According to r²SCAN+D3(BJ), In2SSe2 in C2/m, No. 12 has an energy of formation of -0.69 eV/atom. According to r²SCAN+SOC, the (010) facet of PdIn2 in Fddd, No. 70 (t_film = 9.8 Å) has a work function of 4.14 eV. At the DFT (PBEsol) level, the (10-10) facet of WCo in R-3m, No. 166 (t_film = 4.6 Å) shows a density of states within about 0.2 eV of the Fermi level of 1.100 states/eV per atom, a spin polarisation near the Fermi level of -6.15 % and a largest spin moment on one atom of 0.526 μB. At the BEEF-vdW level, the (110) facet of Ba2Pt3 in Cmce, No. 64 (t_film = 7.3 Å) shows a work function of 3.18 eV. At the TM level, the (110) facet of V3Au2 in I4/mmm, No. 139 (t_film = 4.3 Å) shows a work function of 4.60 eV. According to HISS, the (100) facet of Fe3Al (triiron aluminide) in I4/mmm, No. 139 (t_film = 4.0 Å) (remark: doubtful: the run may have ended in a false, metastable or unconverged electronic or spin state) has a density of states within about 0.2 eV of the Fermi level of 0.153 states/eV per atom and a spin polarisation near the Fermi level of 72.98 %. According to r2SCAN meta-GGA, a neutral Sn vacancy in SrPd2SnAs in P4/nmm, No. 129 (calculated in a cell of 30 atoms) has a mean outward shift of the defect site's first shell of neighbours of -0.213 Å and a largest shift of a host atom of 0.319 Å. At the DSH level, hexagonal LiO in P63/mmc shows a theoretical widest gap near the Fermi level of 7.045 eV and a theoretical gap between filled and empty levels of 7.045 eV. Measurements on LiO (P63/mmc) find an optical gap of 3.0 eV (powder, 295 K, UV/Vis diffuse reflectance).